Computed values

formula  space group  system  measured  method  calculated band gap [eV]
BeKSb  P-6m2, #187  -  -  MN12-L  0.73
CdCaSi  F-43m, #216  on the lattice of CaMgSi  -  HSE12s  0.91
cubic perovskite strontium ferrate(IV)  -  +4.5% uniaxial strain along [001], other dimensions held  SrFeO3 (Pm-3m): band gap = 0.0 eV (film, ellipsometry)  HSE  0.00
Zn2HgCdSe4  P-42m, #111  -  -  PBE0  1.90
B8 magnesium telluride  -  +1% biaxial strain in the (0001) plane  unstrained MgTe (phase not stated): band gap = 3.49 eV  r²SCAN  1.33
LaCoNiGa5  Imm2  -  -  r²SCAN  0.00
SnCaSr2Se4  P2/m, #10  -  -  WC  1.63
wurtzite carborundum  -  -4.5% uniaxial strain along [0001], other dimensions held  unstrained SiC (2H, P63mc): band gap = 3.3 eV  GGA-PBEsol  2.05
dinickel boride  I4/mcm, #140  -2% biaxial strain in the (001) plane  unstrained Ni2B (I4/mcm): band gap = 0 eV (metallic, no gap)  LAK  0.00
WTa5  P-3m1, #164  at 8 GPa  -  HSE  0.00
InV4C2As  P-6m2, #187  -  -  LDA (VWN)  0.00
La3Ge  I4/mmm, #139  on the lattice of La3Sn  -  HSE  0.00
GaInHfY  F-43m, #216  -  -  PBEsol+SOC  0.00
In5N2P2As  R3m, #160  -  -  HSEsol  0.00
Ba2CN2Br2  C2/m, #12  -0.5% biaxial strain in the (001) plane  -  HSE  5.01
dilithium oxide  P42/mnm, #136  -3.6% biaxial strain in the (110) plane, other dimensions held  unstrained Li2O (Fm-3m): band gap = 8.0 eV  PBE0  5.79